AcRu2B2 (space group Fddd); DFT-r2SCAN; V/N: 16 Å^3/atom
Zn2Na3SbO6 (space group C2/m, No. 12); DFT-r2SCAN; V/N: 11 Å^3/atom
ScRuSi (scandium ruthenium silicide) (space group P-62m, No. 189); DFT-r2SCAN; V/N: 15 Å^3/atom
BaAgAs (barium silver arsenide) (space group P63/mmc, No. 194); DFT-PBE; V/N: 28 Å^3/atom; vs experimental value: volume 27.32 Å³/atom (diffraction)
SmNi2B2 (samarium nickel boride) (space group C2/c, No. 15); DFT-r2SCAN; V/N: 12 Å^3/atom
BaPd2 intermetallic (space group P6/mmm, No. 191), nonmagnetic calculation; r2SCAN+rVV10; V/N: 25 Å^3/atom
PdAu2TiO6 (palladium gold titanium oxide) (space group P-1, No. 2); rev-vdW-DF2; V/N: 12 Å^3/atom
Tl2PdSe2 (thallium palladium selenide) (space group Pbam, No. 55); HSE06+D3; V/N: 24 Å^3/atom
BaOsO5 (barium osmium oxide) (space group R32, No. 155); r2SCAN+rVV10; V/N: 15 Å^3/atom
Ca2PbZr3N4 (calcium lead zirconium nitride) (space group R-3m, No. 166); DFT-r2SCAN; V/N: 15 Å^3/atom
CsMgP (cesium magnesium phosphide) (space group P4/nmm, No. 129); r2SCAN+rVV10; V/N: 28 Å^3/atom
KLuSnO4 (space group Pnma); r2SCAN+rVV10; V/N: 14 Å^3/atom
Ba2Ge (barium germanide) (space group Pnma, No. 62); DFT-r2SCAN; V/N: 39 Å^3/atom; vs experimental value: volume 38.42 Å³/atom (diffraction)
B2 GaRu; DFT-PBE; V/N: 14 Å^3/atom; vs experimental value: volume 13.64 Å³/atom (diffraction)
BaCaTe2 (barium calcium telluride) (space group R-3m, No. 166); r2SCAN+rVV10; V/N: 37 Å^3/atom
Ba2HgTeO6 (space group R-3); r2SCAN+rVV10; V/N: 15 Å^3/atom
YBr2F (space group P63/mmc, No. 194); r2SCAN+rVV10; V/N: 24 Å^3/atom
LaNdAl4 intermetallic (space group P6/mmm, No. 191); DFT-r2SCAN; V/N: 24 Å^3/atom
CaPd6Bi (space group I4/mmm); DFT-r2SCAN; V/N: 17 Å^3/atom
Pd4P (palladium phosphide) (space group Cmmm, No. 65); DFT-r2SCAN; V/N: 15 Å^3/atom
NbReO6 (niobium rhenium oxide) (space group P4, No. 75); r2SCAN+rVV10; V/N: 14 Å^3/atom
Cu2ScGeSi (space group I4mm, No. 107); DFT-r2SCAN; V/N: 15 Å^3/atom
Pr3Al4Si6 (space group P-3m1); DFT-r2SCAN; V/N: 21 Å^3/atom
PtGeP (space group P213); DFT-PBE; V/N: 17 Å^3/atom
Cs3B2I9 (space group P-3m1, No. 164); r2SCAN+rVV10; V/N: 43 Å^3/atom
Rh4P5Te3 (space group R3, No. 146); DFT-r2SCAN; V/N: 18 Å^3/atom
NaCl-type lanthanum monosulfide; DFT-r2SCAN; V/N: 26 Å^3/atom; vs experimental value: volume 25.08 Å³/atom (diffraction)
YCr4Al8 intermetallic (space group I4/mmm, No. 139); DFT-r2SCAN; V/N: 16 Å^3/atom
AgTi2TaS6 (silver titanium tantalum sulfide) (space group P3m1, No. 156); r2SCAN+rVV10; V/N: 19 Å^3/atom
Ba2AgGe (barium silver germanide) (space group Amm2, No. 38); DFT-r2SCAN; V/N: 35 Å^3/atom
GdCuOSe (space group P4/nmm); DFT-r2SCAN; V/N: 17 Å^3/atom
HgAl2S4 (space group Fd-3m); DFT-r2SCAN; V/N: 20 Å^3/atom; vs experimental value: HgAl2S4 (I-4): volume 22.07 Å³/atom (diffraction)